delafossite AgInO₂ by PET-OMat-S (machine-learned potential) (remark: without LO-TO splitting) => ω_max(Γ) 562 cm⁻¹ [experimental value: highest zone-centre phonon 614 cm⁻¹ (3-layer polytype, powder, Raman)]
Br2 H3 I1 S3 Th3 (space group Cm, No. 8) by HSE06+D3(BJ) (remark: without LO-TO splitting) => ω_max(Γ) 1226 cm⁻¹
antifluorite Li₂O, under biaxial strain of +2.4% in the (110) plane, other dimensions fixed by r2SCAN+D3(BJ)-ATM (remark: without LO-TO splitting) => ω_max(Γ) 538 cm⁻¹ [experimental value: unstrained Li2O (antifluorite, Fm-3m): highest zone-centre phonon 520 cm⁻¹ (powder, Raman spectroscopy)]
Br6 Ni1 Ra1 (space group R3̄m, No. 166), lattice parameters set to RaPdBr₆ values by HSE06 (remark: without LO-TO splitting) => ω_max(Γ) 280 cm⁻¹
Si2Ge3 (space group Imma) by PBEsol (remark: without LO-TO splitting) => ω_max(Γ) 467 cm⁻¹
C1 Hf1 N1 Ti1 (space group Pmn2₁, No. 31) by PET-MAD-S 1.6 (machine-learned potential) (remark: without LO-TO splitting) => ω_max(Γ) 682 cm⁻¹
Ge1 Si1 (space group Cm, No. 8) by PBEsol (remark: without LO-TO splitting) => ω_max(Γ) 475 cm⁻¹ [experimental value: Si0.5Ge0.5 (diamond-type random alloy, Fd-3m): highest zone-centre phonon 490 cm⁻¹ (film, 300 K, Raman scattering)]
Mo1 Rh1 V6 (space group Cmmm, No. 65) by PET-MAD-S 1.6 (machine-learned potential) (remark: without LO-TO splitting) => ω_max(Γ) 275 cm⁻¹
Te2 Ti1 (space group P6₃mc, No. 186), under biaxial strain of +4.5% in the (0001) plane, other dimensions fixed by HSE06+D3(BJ) (remark: without LO-TO splitting) => ω_max(Γ) 285 cm⁻¹
Pb3 S2 Se1 (space group C2/c, No. 15) by r2SCAN (remark: without LO-TO splitting) => ω_max(Γ) 210 cm⁻¹
Fe4 Ni5 (space group I4/mmm, No. 139) by MACE-MPA-0 (machine-learned potential) (remark: without LO-TO splitting) => ω_max(Γ) 253 cm⁻¹
In4PAs2Sb (space group P-42m) by PET-OMAD-S (machine-learned potential) (remark: without LO-TO splitting) => ω_max(Γ) 286 cm⁻¹
Al1 Mg1 Ni2 (space group P4/mmm, No. 123) by MACE-MPA-0 (machine-learned potential) (remark: without LO-TO splitting) => ω_max(Γ) 301 cm⁻¹
Cu2 La1 Lu1 O2 Se2 (space group P4mm, No. 99) by r2SCAN (remark: without LO-TO splitting) => ω_max(Γ) 492 cm⁻¹
Ba1 Ge1 Mn1 (space group P4/nmm, No. 129), pressure: 2 GPa by r2SCAN (remark: doubtful: it relaxed to a cell whose proportions differ from the given one's by over 8%; without LO-TO splitting) => ω_max(Γ) 220 cm⁻¹
Cd1 S7 Zn6 (space group R3m, No. 160), [112̄0], [0001] shear strain component = +3.6% by PBEsol (remark: without LO-TO splitting) => ω_max(Γ) 344 cm⁻¹